| Compound | Symmetry | System | Method | Remark | Result | experimental value |
|---|---|---|---|---|---|---|
| In adatom on free-standing 1H-MoS2 monolayer with a θ = 21.8° 5-7 tilt GB featuring Mo-Mo bonds | - | - | rev-vdW-DF2 on r2SCAN+rVV10 geometries | the same calculation in r2SCAN+rVV10 missed its lab check | adsorption energy at the most stable site, relative to the isolated atom (positive = bound) 2.67 eV; energy at the top of the pass-through barrier, relative to the atom far from the sheet 0.57 eV; lowest-energy-site energy with respect to an adatom on the pristine monolayer -1.40 eV; ETS for penetration vs. adatom on the pristine sheet 1.84 eV | - |
| amorphous sp²-bonded BN | - | one NH3 molecule, at one cell's bottleneck, in a ring of 7 B and 7 N atoms, centred 1.29 Å from the nearest atom of the undisturbed glass, closest contact N to B 1.45 Å | PBE0-D3(BJ) on r2SCAN+rVV10 geometries | not checked against measurements; the glass is a bond-switching model; bonds of the glass change; for the intact gas, which may also react with the glass; a lower path may be missing | bottleneck energy of the easiest permeation path through the glass, relative to the permeant in vacuum 2.74 eV; energy barrier for diffusion along the easiest path through the glass (highest point minus lowest-energy site) 4.24 eV | - |
| amorphous InGaZnO4 of low density (5.24 g/cm³) | - | Zn atom (bonded to 3 O at 1.89 Å), defect-free, quenched sample 4 | LAK on r2SCAN geometries | such values missed their lab check; a learned potential made the glass | ⁶⁷Zn quadrupole coupling C_Q (eQV_zz/h) 56.8 MHz | - |
| methylated amorphous SiO2 (a model of SiOCH), with 2.8 Si-CH3 and 1.4 OH per nm² | - | pentakis(dimethylamido)tantalum adsorbed on a full inhibitor layer of bis(dimethylamino)dimethylsilane (bound by SiMe2(NMe2)2 + H* → SiC4H12N* + C2H7N; 0.7 per nm²), 1.45 nm² cell, gas at 10 Pa | transition-state theory on optB88-vdW//r2SCAN+rVV10 | not checked against measurements; one patch of a glass that a learned potential made; the slab may have a lower form; with estimated vibrations | log10 of the equilibrium site occupancy (fraction of sites) by the intact molecule at 250 °C, neglecting reactions -6.7 | - |
| hydrogenated amorphous silicon, with 10% H (modelled as H12Si108) | - | one triplet O2 molecule | transition-state theory on r2SCAN+rVV10 | not checked against measurements; a learned potential made the glass; the search can miss sites where the gas takes an electron or reacts; for the intact gas, which may also react with the glass; may be too low, as a cell with no path isn't counted; uncertain by an order of magnitude or more; a real film may be far more permeable; in some cells the gas reacts beyond the saddle, or another electronic state may be lower | log10 of the permeability in mol/(m s Pa) (dilute gas, 25 °C, median from one cell) -36.2; log10 of the permeability in mol/(m s Pa) (dilute gas, 200 °C, median from one cell) -28.5; log10 of the permeability in mol/(m s Pa) (dilute gas, 400 °C, median from one cell) -24.5 | - |
| Si | - | interstitial zinc, charge 0, atom: Zn with 10 Si at 2.45 to 2.77 Å, part of the defect | HSE06 ΔSCF on r2SCAN geometries | such values missed their lab check, which had only other elements; one k-point can split like atoms by about 0.3 eV | ΔEB(Zn 2p) relative to Zn_Si (q = -2) 1.76 eV | - |
| L12 Al3Lu | Pm-3m | single-crystalline, (111) top surface, I ∥ [10-1], specularity parameter p = 0 at all surfaces | r2SCAN + a Boltzmann size-effect model | not checked against measurements; its bulk resistivity comes from a calculation that missed its lab check | resistivity of a 5 nm wide square wire at 295 K 28.1 μΩ-cm; resistivity of a 10 nm wide square wire at 295 K 17.8 μΩ-cm; resistivity of a 20 nm wide square wire at 295 K 12.4 μΩ-cm | - |
| Ru(0001), with a quarter layer of O in hcp hollows (2×2) | - | C atom (bonded to 2 H, O and C; one of 4 alike) of intact adsorbed Si(OEt)4, coverage 0.99 per nm² | PBEsol ΔSCF on r2SCAN+rVV10 geometries | its lab check passed, but had no case like this; the hole is probably overscreened in this small cell | C 1s BE (vs. EF, one-point calibration to experiment) 286.23 eV | - |
| Ga–Re pair (neutral atoms, isolated) | - | lowest electronic state found, classical scattering, repulsive part of the potential, vs. center-of-mass energy | scalar-relativistic ωB97M-V | not checked against measurements | σm at 100 eV 4.54 Å²; σm at 300 eV 2.89 Å²; σm at 1000 eV 1.65 Å²; σm at 3000 eV 0.931 Å² | - |
| zinc-blende Ge0.5Si0.5 | F-43m | interstitial oxygen, ordered structure, neutral charge state, defect concentration 1×10²⁰ cm⁻³ | HSE06 (partly with r2SCAN force constants) + T-matrix and Boltzmann transport | the same calculation in r2SCAN missed its lab check; from a small supercell, whose images affect the defect strongly; the real, disordered material conducts heat much less well; rough, as an atom is too loosely held to be harmonic | mean defect scattering rate of 0.5 THz phonons 0.0036 ns⁻¹; mean defect scattering rate of 1 THz phonons 16 ns⁻¹; mean defect scattering rate of 1.5 THz phonons 0.88 ns⁻¹; mean defect scattering rate of 2 THz phonons 13 ns⁻¹; mean defect scattering rate of 3 THz phonons 47 ns⁻¹; mean defect scattering rate of 4 THz phonons 41 ns⁻¹ | - |
| GaN | P6_3mc | Sn_Ga at an (a+c)-type threading mixed dislocation, b = 1/3⟨11-23⟩, line direction [0001], slip plane (1-100), lowest-energy core found, one defect every 10.4 Å along the line | dielectric-dependent r2SCAN hybrid on r2SCAN geometries | the same calculation in r2SCAN missed its lab check in Si; may not be converged with the cell's size | dislocation binding energy of the defect with charge +1, positive if attractive 0.93 eV | - |
| LiPt | P-6m2 | - | DFT-r2SCAN | - | lattice parameter along the a axis 2.7393 Å; length of lattice vector c 4.1864 Å | a = 2.728, c = 4.226 Å (diffraction) |